According to HISS, GaBiTe2 [C2/m] has a volume of 31 Å³ per atom. According to PET-OMAD-S+D3(BJ) (machine-learned potential), 2H-WS2 (+2% biaxial strain in the (0001) plane, other dimensions held) has a strain energy of 13.09 meV atom⁻¹ and a mean in-plane normal stress in the tension-positive convention of 6.096 GPa. At the DFT-PBEsol level, Ir2Si [Fm-3m] shows a K0 of 276 GPa. At the SevenNet-0 (machine-learned potential) level, Sc2H2O2SeS [Pm] shows a ΔEf of -1.9 eV/atom. At the HISS level, Nb3Mo3SnGe [R3] shows an average DOS within approximately ±0.2 eV of the Fermi level of 0.286 states/eV per atom. According to OFR2, CaLuS2 [R-3m] has an average DOS within approximately ±0.2 eV of the Fermi level of 0.311 states/eV per atom and an average band velocity magnitude at EF of 7.053 10⁵ m/s. According to DFT-PBEsol, Sc2InAl3N6 [P-3m1] (+1.6% biaxial strain in the (0001) plane) has a strain energy of 8.175 meV atom⁻¹ and a mean in-plane normal stress in the tension-positive convention of 8.195 GPa. According to r2SCAN+SOC, LaRhGa6 [P4/mmm] has a volume of 19 Å³ per atom. At the DFT-r2SCAN level, In4Sb3Se [Pmm2] shows a crystallographic density Dx of 6.763 g/cc, a mean nearest-neighbor separation of 3.003 Å, a unit-cell parameter a of 4.206 Å, a unit cell dimension b of 7.254 Å, a c-axis lattice parameter of 7.271 Å and a ⟨dNN⟩ (In site, 6-fold coordination) of 3.029 Å. At the DFT-PBEsol level, NbCuAl [P4/nmm] shows an average DOS within approximately ±0.2 eV of the Fermi level of 0.555 states/eV per atom, a G_Hill of 49.20 GPa, a polycrystalline Young's modulus (Hill) of 132.0 GPa, an elastic modulus C11 of 174.1 GPa, an elastic modulus C12 of 123.9 GPa and an elastic modulus C13 of 104.8 GPa. According to DFT-r2SCAN, ordered Rb2Te0.5Se0.5S2 [Cm] (on the lattice of Cs4TeSeS4) has a wavenumber of the lowest-lying optical phonon at the Brillouin zone centre (negative if imaginary) of 30.10 cm⁻¹. At the SG4 level, luzonite-type In0.25Ga0.75As shows a wavenumber of the lowest-lying optical phonon at the Brillouin zone centre (negative if imaginary) of 53.15 cm⁻¹. According to r2SCAN+SOC, YAu3Ge [P4mm] has a ΔEf of -0.5 eV/atom. According to HSE12, Pd2CuSn4 [R-3m] (-1.6% biaxial strain in the (10-10) plane) has an average DOS within approximately ±0.2 eV of the Fermi level of 0.277 states/eV per atom, a strain energy of 4.007 meV atom⁻¹ and a mean in-plane normal stress in the tension-positive convention of -1.826 GPa. At the DFT-PBEsol level, Nb2CSb MAX phase shows an average DOS within approximately ±0.2 eV of the Fermi level of 0.569 states/eV per atom. At the DFT-HSE06 level, CsBr3 [P-1] shows a wavenumber of the lowest-lying optical phonon at the Brillouin zone centre (negative if imaginary) of 14.42 cm⁻¹. According to rigid-ion Morse (force field), ZrGeO4 [Cmmm] (remark: without LO-TO splitting) has a maximum zone-center phonon frequency (no LO-TO splitting) of 956 cm⁻¹. Measurements on ZrGeO4 (I41/a) find a highest zone-centre phonon of 802 cm⁻¹ (powder, Raman spectroscopy). At the DFT-PBEsol level, Pd2PtIn3 [P-3m1] shows a ΔEf of -0.5 eV/atom. At the DFT-r2SCAN level, Na4HF3 [Pm-3m] shows a crystallographic density Dx of 2.508 g/cc, a mean nearest-neighbor separation of 2.315 Å, a unit-cell parameter a of 4.631 Å and a ⟨dNN⟩ (Na site, 6-fold coordination) of 2.315 Å. According to PET-MAD-S 1.6 (machine-learned potential), InWN3 [P2_1/m] has a ΔEf of -0.2 eV/atom. According to DFT-PBEsol, In8PAs7 [R3m] has a ΔEf of -0.2 eV/atom. According to HSE06+D3(BJ), H2InCl5 [P1] has a volume of 24 Å³ per atom. At the DFT-HSE06 level, In7N2P4As [R3m] (-1.5% uniaxial strain along [11-20]) shows a volume of 23 Å³ per atom. According to DFT-r2SCAN, D03 Mg3La has an average DOS within approximately ±0.2 eV of the Fermi level of 0.453 states/eV per atom, an average band velocity magnitude at EF of 6.137 10⁵ m/s, a Drude plasma energy ħω_p averaged over directions of 4.145 eV and a direction-averaged ρλ of 17.45 10⁻¹⁶ Ω m².